We ran BEEF-vdW on MnPdAu$_4$Ni$_6$ (Pmm2, orthorhombic) and found that its N(E) within ~0.4 eV of E$_F$ is 1.251 states/eV per atom, its spin polarisation in the vicinity of the Fermi level is -36.34 % and its maximum spin magnetic moment on a single atom is 3.448 μ_B.

We ran LDA+U on tetragonal Rh2TbGe2 (I4/mmm, #139) and found that its magnetic moment per atom is 1.24 μ_B/atom. When Rh2TbGe2 (I4/mmm) is measured, the saturation moment per atom is 1.76 μB (in a saturating field, 1.5 K, extraction magnetometry).

We ran HISS+SOC on a sheet of PbBi2S4 (R-3m) (1 layer) and found that its IP is 6.92 eV.

When the (100) surface of ScAsS (P4/nmm) (7.3 Å film) is calculated with HISS, the calculated E$_g$^dir is 1.435 eV.

We ran PET-OMat-S (machine-learned potential) on the Ca$_2$Ni$_3$O$_8$(110) surface (C2/m, monoclinic) (5.0 Å film) and found that its surface formation energy is 0.77 J/m2.

When Sc$_3$Te$_4$ (C2/m, monoclinic) is calculated with PET-MAD-S 1.6 (machine-learned potential), the ΔH$_f$ is -1.47 eV/atom.

We ran DFT-PBEsol on the $\mathrm{V_{Ba}}^{0}$ defect in Ba$_2$LaNbO$_6$ (P2$_1$/c, monoclinic) (40-atom cell, from the pure elements) and found that its energy of formation is 7.97 eV.

When the $\mathrm{Ag_{Pt}}$ defect (13-fold site) in Pt$_2$PdGe (Fmmm, orthorhombic) (1 in 16) is calculated with DFT-PBEsol, the ΔE$_{sub}$ is 0.60 eV.

When the $\mathrm{Br_{Se}}$ defect (next to 3 Hf) in Hf$_2$ZrS$_4$Se$_2$ (P3m1, trigonal) (1 in 8) is calculated with BEEF-vdW, the calculated electronic gap between occupied and empty levels is 0.000 eV.

When the Cs$_2$HfCl$_4$Br$_2$(010) surface (C2/m, monoclinic) (14.7 Å film) is calculated with DFT-PBEsol, the calculated E$_g$^dir is 3.551 eV.

When Zn substituting for Pt in YPtPdIn (F-43m) (1 in 8) is calculated with r2SCAN+SOC, the N(E) within ~0.4 eV of E$_F$ is 0.453 states/eV per atom.

When the $\mathrm{V_{Al}}^{0}$ defect (next to 8 Al and 4 Cu) in TiCuAl$_6$ (P4/mmm, tetragonal) (32-atom cell) is calculated with DFT-PBEsol, the N(E) within ~0.4 eV of E$_F$ is 0.495 states/eV per atom.

When the (100) surface of BaUTe4 (C2/m) (18.4 Å film) is calculated with DFT (LDA), the work function φ is 4.06 eV.

We ran r2SCAN+rVV10 on Mn substituting for In (site 1 of 2) in ε-InSe (P-6m2) (1 in 16) and found that its ΔE$_{sub}$ is 0.53 eV.

We ran SevenNet-l3i5 (machine-learned potential) on Sc$_8$Pd$_4$AgHgIn$_2$ (P2/m, monoclinic) and found that its G$_H$ is 14.06 GPa, its VRH Young's modulus is 39.91 GPa, its highest Γ-point phonon frequency of the simulation cell is 217.0 cm⁻¹, its energy relative to the composition-weighted average of Sc$_4$Pd$_2$AgIn and Sc$_4$Pd$_2$HgIn in their R$\bar{3}$m forms is 2.747 meV atom⁻¹, its ν$_{VRH}$ is 0.420 and its polycrystalline longitudinal sound velocity is 3.858 km s⁻¹.

When the MgNiN(110) surface (P4/mmm, tetragonal) (11.0 Å film) is calculated with DFT (LDA), the N(E) within ~0.2 eV of E$_F$ is 0.602 states/eV per atom and the spin polarisation in the vicinity of the Fermi level is -2.47 %.

We ran r2SCAN+rVV10 on Ba$_2$CuSi$_3$ (Fmmm, orthorhombic) and found that its V/N is 24.9 Å³/atom.

We ran DFT (r2SCAN) on Sc2CuS2Te2O14 (P-1) and found that its magnetic moment per atom is 0.05 μ_B/atom.

We ran hybrid DFT (HSE06) on the $\mathrm{V_{B}}^{0}$ defect in ScRhNi$_2$B (P4/mmm, tetragonal) (30-atom cell) and found that its N(E) within ~0.4 eV of E$_F$ is 0.345 states/eV per atom.

When the MgY$_2$Te$_4$(010) surface (C2/m, monoclinic) (10.6 Å film) is calculated with DFT (r2SCAN), the electron affinity (EA) is 3.77 eV.

When the $\mathrm{V_{Ag}}^{0}$ defect (site 5 of 5) in Ag$_9$Cu (Pmmm, orthorhombic) (40-atom cell, Cu-rich) is calculated with MACE-MPA-0 (machine-learned potential), the energy of formation is 0.79 eV.

When the $\mathrm{Zn_{Ga}}$ defect in Ba$_3$Ga$_2$Ge$_2$ (Immm, orthorhombic) (1 in 10) is calculated with hybrid DFT (HSE06) (remark: doubtful: it includes the strain energy of another functional's geometry), the ΔE$_{sub}$ is 0.43 eV.

When the $\mathrm{Sb_{Bi}}$ defect in BaAgBiSe$_3$ (P2$_1$/m, monoclinic) (1 in 4) is calculated with DFT (r2SCAN), the unit cell dimension a is 8.789 Å, the lattice constant b is 4.314 Å, the cell parameter along the c axis is 9.524 Å, the average of the 6 shortest interatomic distances from the doping site is 2.920 Å and the lattice volume change on a per-atom basis is -0.750 %.

When CaCuBi (P6$_3$mc, hexagonal) is calculated with BEEF-vdW (remark: doubtful: it includes the strain energy of another functional's geometry), the ΔH$_f$ is -0.44 eV/atom.